Calculated properties

| formula | symmetry | method | result | experimental value |
|---|---|---|---|---|
| Y2AgO2 | I4/mmm, No. 139 | DFT-r2SCAN | per-atom electron population of the occupied Ag(4d) states 9.8; E_F-referenced center of mass of the occupied Ag 4d partial DOS -4.85 eV; per-atom electron population of the occupied Y(4d) states 1.5; E_F-referenced center of mass of the occupied Y 4d partial DOS -4.41 eV; per-atom electron population of the occupied O(2p) states 4.9; E_F-referenced center of mass of the occupied O 2p partial DOS -5.21 eV | - |
| Sr3Ca2Al9 | R-3m, No. 166 | DFT-r2SCAN | absorption cross section per unit volume of a small sphere in water from 400 to 700 nm 15 μm²/μm³; absorption cross section per unit volume of a small sphere in water from 700 to 1350 nm 5.6 μm²/μm³ | - |
| Pd8InGa2 | Immm | DFT-r2SCAN | Pd-4d N(E_F) per eV per Pd atom 0.22; In-5s N(E_F) per eV per In atom 0.10; In-5p N(E_F) per eV per In atom 0.22; Ga-4s N(E_F) per eV per Ga atom 0.071; Ga-4p N(E_F) per eV per Ga atom 0.31 | - |
| B2 ZrZn | - | DFT-r2SCAN | unscreened free-carrier plasma energy ħω_p 2.04 eV; lowest bulk plasmon energy 15.27 eV; opaque-surface solar absorptance α_sol 45 %; visible light transmittance of a 10 nm film 17 %; average interband dielectric loss factor ε″ over the 800–2500 nm band 32 | - |
| Pd4Te3Se2 | C2/m, No. 12 | DFT-r2SCAN | avg. Bader vol. (Pd) 18.1 Å3; avg. Bader vol. (Te) 26.1 Å3; avg. Bader vol. (Se) 21.7 Å3 | - |
| FeNi6Rh | P4/mmm, No. 123 | r²SCAN+SOC | magnetic anisotropy constant K -0.79 MJ/m³; MAE -0.063 meV per magnetic atom; spin magnetization μ₀M 1.12 T | - |
| TlWBr3Cl3 | Cm, No. 8 | r²SCAN+U+rVV10 | formation energy -0.81 eV/atom | - |
| Zr5Ga4 | P6_3/mcm, No. 193 | DFT-r2SCAN | logarithmic volume derivative of the magnetic moment 3.98; incompressibility K 110 GPa | - |
| BaPt2Zn3 | C2/m, No. 12 | DFT-r2SCAN | principal component of the electric field gradient at the barium site -8.19 ×10²¹ V/m²; η_Q(Ba) 0.51; magnitude of the Ba quadrupole coupling constant 46.7 MHz; position of the highest-frequency peak in the barium NQR spectrum 24.4 MHz | - |
| Rb3Nb2AsSe11 | Cc, No. 9 | r²SCAN+rVV10 | electron effective mass 1.60 m_e | - |
| La2Ni4SnGe3 | P-4m2, No. 115 | DFT-r2SCAN | avg. Bader vol. (La) 20.9 Å3; avg. Bader vol. (Ni) 15.0 Å3; avg. Bader vol. (Sn) 20.2 Å3; avg. Bader vol. (Ge) 18.7 Å3 | - |
| RbFeF4 | P4/mbm, No. 127 | r²SCAN+U | principal component of the electric field gradient at the rubidium site 1.06 ×10²¹ V/m²; η_Q(Rb) 0.21; magnitude of the Rb quadrupole coupling constant 3.42 MHz; position of the highest-frequency peak in the rubidium NQR spectrum 1.72 MHz; principal component of the electric field gradient at the iron site -6.38 ×10²¹ V/m²; η_Q(Fe) 0.00 | - |
| Sc4Pd2AgAu | R-3m | DFT-r2SCAN | Sc-3d N(E_F) per eV per Sc atom 0.84; Pd-4d N(E_F) per eV per Pd atom 0.22; Ag-4d N(E_F) per eV per Ag atom 0.072; Au-5d N(E_F) per eV per Au atom 0.12 | - |
| Ag2CrO4 | Fd-3m, No. 227 | DFT-r2SCAN | band gap pressure coefficient -34.1 meV/GPa; calculated hydrostatic deformation potential of the gap (dE_g/dlnV) 3.24 eV; calculated dE_g^dir/d ln V 3.24 eV; incompressibility K 95.0 GPa | Ag2CrO4 (Pnma): bulk modulus 52 GPa (powder, 295 K, X-ray diffraction in a diamond-anvil cell to 3.5 GPa) |
| C6H8Cl2CuN4 | P-1, No. 2 | r²SCAN+rVV10 | first-neighbor distance r(N–H) 1.02 Å; first-neighbor distance r(C–H) 1.07 Å; first-neighbor distance r(C–N) 1.33 Å; first-neighbor distance r(Cu–N) 1.95 Å; first-neighbor distance r(H–Cl) 2.32 Å; first-neighbor distance r(Cu–Cl) 2.35 Å | - |
| Pu2CuSi2 | C2/m | DFT-r2SCAN | saturation magnetic polarisation J_s 1.32 T; spin polarisation at the Fermi level 82 % | - |